- Lu4CS2 (Cmmm): SevenNet-l3i5 (machine-learned potential) E_form -1.21 eV atom⁻¹
- In4As2PSb (I-4), +2% equibiaxial strain in (001): PBEsol E(ε) − E(0) 4.811 meV per atom, average of the two in-plane principal stresses (tension taken as positive) 1.326 GPa
- Mg2Pb5S4Se3 (R3m): HISS calculated E_gap 0.95 eV
- Ni5Sn (Cmmm): HISS (remark: doubtful: the cell isn't fully relaxed) calculated E_gap 0.00 eV
- Cd3Ag (Cmmm): r2SCAN average volume per atom 20.0 A^3/atom
- CsAg3Se2 (P-3m1): PET-MAD-S 1.6 (machine-learned potential) (remark: doubtful: it relaxed to a cell whose proportions differ from the given one's by over 8%) average volume per atom 32.8 A^3/atom [observed: CsAg3Se2 (C2/m): volume = 26.02 Å³/atom (diffraction)]
- LiLa2AuO2Se2 (P-4m2): HSE06 calculated E_gap 2.16 eV
- CdTiN2 (R-3m): PBEsol (remark: without LO-TO splitting) ω_max(Γ) 611 cm^-1
- TaTiVSi6 (Fmm2): PBEsol average DOS within approximately ±0.2 eV of the Fermi level 0.444 states/eV per atom, G_VRH 114.9 GPa, VRH-averaged elastic modulus E 282.2 GPa, Voigt-Reuss-Hill Poisson ratio ν_VRH 0.228, aggregate compressional wave velocity V_P 7.340 km/s, shear sound speed (polycrystalline) 4.357 km/s
- Li2Tl2STe3 (C2): r2SCAN (remark: without LO-TO splitting) ω_max(Γ) 371 cm^-1
- Mg2Si (Fm-3m): N12 lowest zone-centre optic mode frequency (negative when imaginary) 271.5 cm^-1
- Ca2GaGe (Amm2): r2SCAN average volume per atom 25.4 A^3/atom
- NiSi (Pmmn), strained +4.5% in shear between [010] and [100]: BEEF-vdW calculated E_gap 0.00 eV [observed: unstrained NiSi (Pnma): band gap = 0 eV (a metal, no gap)]
- AlTiPt6 (P4/mmm): r²SCAN-L average DOS within approximately ±0.2 eV of the Fermi level 0.532 states/eV per atom
- RbHgScF6 (P312), uniaxial [11-20] strain of +1.2%: PBEsol calculated E_gap 3.38 eV
- LaHI2 (P6_3/mmc): optB88-vdW electron effective mass m* 1.50 m0
- SrMg2Zr2O7 (Imm2), on the lattice of SrMg2Ti2O7: PBEsol static relative permittivity 41.0
- NbMnRuIr (F-43m), +1% equibiaxial strain in (111): PET-OMat-S (machine-learned potential) E(ε) − E(0) 4.173 meV per atom, average of the two in-plane principal stresses (tension taken as positive) 4.304 GPa
- Zr3S2Se4 (P-3m1), +1% biaxial strain in the (0001) plane: LDA average volume per atom 23.3 A^3/atom
- Sc2S3 (R-3): r2SCAN average volume per atom 21.7 A^3/atom
- Sr2Au2ZnSi5 (Amm2), uniaxial [100] strain of +1%: LDA average volume per atom 19.0 A^3/atom
- Ba2CaZnO4 (Cmmm): PBEsol E_form -2.14 eV atom⁻¹
- InGa3Al3Sb7 (R3m): PET-OMAD-S (machine-learned potential) elastic stiffness coefficient c44 22.68 GPa, Voigt-Reuss-Hill Poisson ratio ν_VRH 0.269, Vickers hardness (empirical model) 3.897 GPa, aggregate compressional wave velocity V_P 4.027 km/s, shear sound speed (polycrystalline) 2.264 km/s, Debye temperature Θ_D from the average sound velocity 242.4 K
- HgZnSe2 (Cm): PBEsol E_form -0.43 eV atom⁻¹
- Y2InN (C2/m): r2SCAN average DOS within approximately ±0.4 eV of the Fermi level 0.481 states/eV per atom
- CuGePS (R3m), keeping the CuGePSe lattice: r2SCAN average nearest-neighbor distance ⟨d_NN⟩ 2.263 Å, average distance from the S site to its 4 nearest neighbors 2.334 Å
- LaCu2Au (P4/mmm), on the lattice of LaPd2Au: PET-OMAD-S (machine-learned potential) lowest zone-centre optic mode frequency (negative when imaginary) -92.22 cm^-1
- In2GaAlSb4 (P-4m2): r²SCAN0 calculated minimum vertical band gap 1.620 eV
- AlGeTe2 (R-3m): optB86b-vdW average DOS within approximately ±0.2 eV of the Fermi level 0.355 states/eV per atom, Fermi velocity averaged over the Fermi surface 7.672 10⁵ m/s
- K3BO3 (P63/m): HSE06 calculated minimum vertical band gap 2.621 eV
- ZnIn3AsTe4 (P1), keeping the ZnIn3AsSe4 lattice: r²SCAN+D4 calculated minimum vertical band gap 1.429 eV
- BaInGa3 (I-4m2), +1% equibiaxial strain in (001): PBEsol lowest zone-centre optic mode frequency (negative when imaginary) 50.92 cm^-1